Computed values

r2SCAN run on KMg(CO₃)F (space group #174) finished: formation energy = -2.44 eV per atom
r2SCAN run on TbNi₂Sn₂ intermetallic (space group #129) finished: formation energy = -0.51 eV per atom
r2SCAN+rVV10 run on beta-CsPbBr₃ finished: ρ = 4.87 g/cm3, energy above the convex hull of competing phases = 19 meV/atom, cohesive energy = 3.14 eV per atom; vs experiment: CsPbBr3 (orthorhombic, Pnma): density = 4.87 g/cm³ (300 K)
r2SCAN+rVV10 run on thallium indium tantalum sulfide Tl₂InTaS₄ (space group #121) finished: formation energy = -0.74 eV per atom
r2SCAN run on indium vanadium oxide InVO₄ (space group #141) finished: ρ = 5.20 g/cm3, energy above the convex hull of competing phases = 61 meV/atom, cohesive energy = 5.29 eV per atom; vs experiment: InVO4 (phase not stated): density = 4.61 g/cm³ (crystalline phase)
r2SCAN+rVV10 run on tarapacaite (K₂CrO₄) (remark: without LO-TO splitting) finished: maximum zone-center phonon frequency (no LO-TO splitting) = 983 1/cm
PBEsol run on YTiGe (space group P4/nmm) finished: calculated energy band gap = 0.00 eV
r2SCAN run on lithium aluminum bromide LiAlBr₄ (space group #11) finished: calculated energy band gap = 5.08 eV
r2SCAN+rVV10 run on thallium iron gallium selenide Tl₂FeGaSe₄ (space group #121) finished: V/N = 25.6 Å³/atom
G₀W₀@r2SCAN run on AgGaGeSe4 (space group I-4) finished: smallest direct energy gap from single-shot GW with r²SCAN orbitals and eigenvalues = 2.50 eV, offset of the smallest direct gap above the band gap in G0W0 starting from r2SCAN = 0.03 eV; vs experiment: Ag0.5Ga0.5Ge0.5Se2 (alloy, I-42d): band gap = 2.01 eV (UV-Vis diffuse reflectance)
r2SCAN run on LiCdPSe₄ (space group #82) finished: formation energy = -0.60 eV per atom
r2SCAN run on lithium thorium nitride Li₂ThN₂ (space group #164) (remark: without LO-TO splitting) finished: maximum zone-center phonon frequency (no LO-TO splitting) = 550 1/cm